Calculated properties

CdMnTe2 in P-4m2 by DFT-PBE -> length of lattice vector a 4.560 Å, c lattice constant 6.430 Å, D_calc 5.249 g/cm³, average nearest-neighbor distance 2.756 Å
CGSe in P6_3/mmc, -1.5% biaxial strain in the (0001) plane by DFT-PBEsol -> length of lattice vector a 3.732 Å, c lattice constant 14.55 Å, D_calc 5.509 g/cm³, average nearest-neighbor distance 2.325 Å, minimum first-shell coordination distance d_min of Ga 2.566 Å, longest Ga–neighbour distance in the first coordination sphere 2.566 Å [lab value: unstrained CuGaSe2 (chalcopyrite, I-42d): density 5.56 g/cm³]
TiBiFe2O6 in R3, at 3 GPa by DFT-PBE -> length of lattice vector a 5.310 Å, c lattice constant 14.19 Å, D_calc 6.677 g/cm³, average nearest-neighbor distance 1.993 Å
ScCu2 in I4/mmm, at 5 GPa by DFT-PBEsol -> length of lattice vector a 3.207 Å, c lattice constant 8.169 Å, D_calc 6.801 g/cm³, average nearest-neighbor distance 2.607 Å, minimum first-shell coordination distance d_min of Sc 2.658 Å, longest Sc–neighbour distance in the first coordination sphere 2.679 Å
TiPtSi2 in Pmmm by DFT-PBEsol -> length of lattice vector a 3.487 Å, b-axis length 3.864 Å, c lattice constant 4.153 Å, D_calc 8.877 g/cm³, average nearest-neighbor distance 2.602 Å
Tl2SbBi in P4/mmm, -2% uniaxial strain along [001] by DFT-PBEsol -> length of lattice vector a 4.767 Å, c lattice constant 5.075 Å, D_calc 10.65 g/cm³, average nearest-neighbor distance 3.371 Å, minimum first-shell coordination distance d_min of Tl 3.371 Å, longest Tl–neighbour distance in the first coordination sphere 3.481 Å
Ca2SbCl in P3m1 by DFT-PBEsol -> length of lattice vector a 4.577 Å, c lattice constant 7.298 Å, D_calc 2.976 g/cm³, average nearest-neighbor distance 2.869 Å
CSi3 in P3m1, +2.4% biaxial strain in the (0001) plane by DFT (r2SCAN) -> length of lattice vector a 3.499 Å, c lattice constant 11.58 Å, D_calc 2.604 g/cm³, average nearest-neighbor distance 2.058 Å, minimum first-shell coordination distance d_min of C 1.901 Å, longest C–neighbour distance in the first coordination sphere 2.098 Å
Ni3Nb2O8 in C2/c by PBE+U -> length of lattice vector a 9.689 Å, b-axis length 6.648 Å, c lattice constant 9.539 Å, β angle of the conventional unit cell 107.7 degrees
tellurium(VI) oxide in R-3c by DFT-PBE -> length of lattice vector a 5.050 Å, c lattice constant 13.23 Å, D_calc 5.988 g/cm³ [lab value: a = 4.896, c = 13.022 Å (diffraction), density 5.07 g/cm³]
In2TeSe in R3m by PBE+D3(BJ) -> length of lattice vector a 4.184 Å, c lattice constant 25.41 Å, D_calc 5.640 g/cm³, average nearest-neighbor distance 2.756 Å, minimum first-shell coordination distance d_min of Te 2.828 Å, longest Te–neighbour distance in the first coordination sphere 2.828 Å
CuCdPI in Pmm2, at 1 GPa by DFT (r2SCAN) -> length of lattice vector a 3.757 Å, b-axis length 4.256 Å, c lattice constant 6.454 Å, D_calc 5.371 g/cm³, average nearest-neighbor distance 2.415 Å, average distance from the Cd site to its 2 nearest neighbors 2.483 Å
MnP-type palladium monosilicide, +4.5% biaxial strain in the (010) plane by DFT-PBEsol -> length of lattice vector a 5.793 Å, b-axis length 3.192 Å, c lattice constant 6.361 Å, D_calc 7.594 g/cm³, average nearest-neighbor distance 2.476 Å, minimum first-shell coordination distance d_min of Pd 2.476 Å [lab value: PdSi (Pnma): a = 5.617, b = 3.391, c = 6.153 Å (diffraction, on the paper's own axes); unstrained PdSi (Pnma): density 7.69 g/cm³]
calcium wolframate in I4_1/a by DFT-PBE -> length of lattice vector a 5.315 Å, c lattice constant 11.52 Å, D_calc 5.875 g/cm³, average nearest-neighbor distance 1.919 Å, minimum first-shell coordination distance d_min of Ca 2.470 Å, longest Ca–neighbour distance in the first coordination sphere 2.509 Å [lab value: a = 5.242, c = 11.372 Å (scheelite, 298 K, X-ray diffraction), density 6.06 g/cm³ (scheelite, 298 K)]
DyCo2AsP in Cmcm by DFT-PBE -> length of lattice vector a 3.935 Å, b-axis length 11.67 Å, c lattice constant 6.904 Å
TaVO5 in P21/m, -2% uniaxial strain along [100] by DFT (r2SCAN) -> length of lattice vector a 3.838 Å, b-axis length 3.730 Å, c lattice constant 12.45 Å, D_calc 5.813 g/cm³, average nearest-neighbor distance 1.812 Å, minimum first-shell coordination distance d_min of Ta 1.904 Å